compound & space group & system & functional & result & measured \\
\hline
AlSbSiO5 & #15 & - & HSE06+D3 & calculated least direct gap 3.26 eV; calculated band gap with spin-orbit coupling 3.23 eV; density 4.97 g/cm³; energy above competing phases 94 meV/atom & - \\
PbLa2Se & #123 & - & r2SCAN & logarithmic mean energy of the phonons that couple in r2SCAN 10.7 meV; product of λ and the phonons' mean square energy 17 meV² & - \\
AlZn2CuS4 & #82 & - & r2SCAN & net moment 0.0 μB/atom & - \\
Ir3ScB & #127 & - & r2SCAN & energy of formation -0.7 eV/atom & - \\
In5CsTe8 & #3 & temperature: 300 & Boltzmann equation in r²SCAN+rVV10 & mean lattice thermal conductivity at 300 K by the Boltzmann equation in r2SCAN 0.87 W/(m K); lattice thermal conductivity in its worst direction at 300 K by the Boltzmann equation in r2SCAN 0.34 W/(m K); ratio of the best direction's lattice thermal conductivity to the worst's at 300 K by the Boltzmann equation in r2SCAN 3.42; mean width of the phonons, as a share of their frequency, at 300 K by the Boltzmann equation in r2SCAN 2.15 %; share of the lattice thermal conductivity that is tunnelling between modes at 300 K by the Boltzmann equation in r2SCAN 12.20 % & - \\
Pd3NaB2 & #191 & - & r2SCAN & net moment 0.0 μB/atom & - \\
ordered ZnSe0.75S0.25 & #215 & - & Boltzmann equation in r²SCAN & share of the lattice thermal conductivity that is tunnelling between modes at 300 K by the Boltzmann equation in r2SCAN 2.00 %; ratio of the best direction's lattice thermal conductivity to the worst's at 300 K by the Boltzmann equation in r2SCAN 1.00; lattice thermal conductivity in r2SCAN at 300 K in the worst direction 16.9 W/(m K); mean width of the phonons, as a share of their frequency, at 300 K by the Boltzmann equation in r2SCAN 1.30 %; mean lattice thermal conductivity at 300 K by the Boltzmann equation in r2SCAN 16.89 W/(m K) & - \\
Ba4Y3AgAl4O15 & P3m1 & temperature: 300 & Boltzmann equation in r²SCAN & mean lattice thermal conductivity at 300 K by the Boltzmann equation in r2SCAN 1.06 W/(m K); lattice thermal conductivity in its worst direction at 300 K by the Boltzmann equation in r2SCAN 0.90 W/(m K); ratio of the best direction's lattice thermal conductivity to the worst's at 300 K by the Boltzmann equation in r2SCAN 1.55; mean width of the phonons, as a share of their frequency, in r2SCAN at 300 K 4.6 %; share of the lattice thermal conductivity that is tunnelling between modes in r2SCAN at 300 K 58 % & - \\
chalcopyrite silver indium disulfide & #122 & - & r²SCAN+rVV10 & volume 24 Å³/atom & volume = 24.16 Å³/atom (diffraction) \\
Ca2OBr2 & #62 & (001) surface & r2SCAN & surface energy 0.2 J/m2 & - \\
Sc3O2S2 & #166 & - & r2SCAN & volume 15 Å³/atom & - \\
dicopper telluride (Cu2Te) & #164 & - & HSE06 & calculated band gap 0.0 eV & Cu2Te (phase not stated): optical gap = 1.08 eV \\